Computed values

| formula | space group | method | remark | enthalpy of formation [eV/atom] | lab value |
|---|---|---|---|---|---|
| ordered Mg0.4Zn0.6S0.8Te0.2 | R3m, #160 | LDA | - | -0.93 | - |
| RbNa2CuS2 | I4/mmm | PBEsol+D3(BJ) | - | -0.93 | - |
| Al7P2As4Sb | R3m, #160 | PET-OMAD-S (machine-learned potential) | - | -0.40 | - |
| ordered Ba0.5Ca0.5SeO3 | R-3, #148 | HSE06 | - | -1.88 | - |
| ordered Cs1.5Rb0.5LiP | Pm, #6 | HSE06 | - | -0.38 | - |
| NaMgTeI | P3m1 | mBEEF | - | -1.22 | - |
| KLi2SbSeS3 | Cm | r2SCAN | - | -1.02 | - |
| CaY2Cu2Au | I4mm, #107 | MACE-MPA-0 (machine-learned potential) | - | -0.41 | - |
| BiNO2F6 | Cmmm, #65 | PBEsol+D3(BJ) | doubtful: it relaxed to a cell whose proportions differ from the given one's by over 8% | -1.34 | - |
| VCrIr3Ni3 | P-6m2, #187 | mBEEF | - | -0.25 | - |
| NaSrP | R-3m | PBEsol | - | -0.75 | - |
| Mg2Be3STe4 | R3m | PET-OMat-S (machine-learned potential) | - | -0.53 | - |
| Ta5Rh2 | I4/mmm, #139 | SevenNet-0 (machine-learned potential) | - | -0.30 | - |
| Co2GeS4 | I-42m, #121 | PBEsol | - | -0.31 | - |
| BaSbO3 | R3, #146 | LDA | doubtful: it includes the strain energy of another functional's geometry | -2.31 | - |
| Ti2Ni5Pd | C222, #21 | PET-OMat-S (machine-learned potential) | - | -0.44 | - |
| SrCo2Sn2 | I4/mmm, #139 | LDA | doubtful: it includes the strain energy of another functional's geometry | -0.26 | - |
| Mg7Ga | P-6m2 | r2SCAN | - | -0.02 | - |
| GaN (gallium nitride) | R3m, #160 | PBEsol | - | -0.58 | GaN (P63mc): formation enthalpy = -100 kJ/mol |
| AlRuPdIn | F-43m | RPA@r2SCAN | - | -0.48 | - |
| ordered Ba0.5Sr0.5TaNS2 | I4mm, #107 | LDA | doubtful: it includes the strain energy of another functional's geometry | -1.42 | - |
| PbZn4S4Te | R3m, #160 | PBEsol | - | -0.57 | - |
| In5GaAs2Sb4 | Cm, #8 | optB88-vdW | - | -0.14 | - |
| PdPtAgZn | I4/mmm, #139 | r2SCAN+SOC | - | -0.34 | - |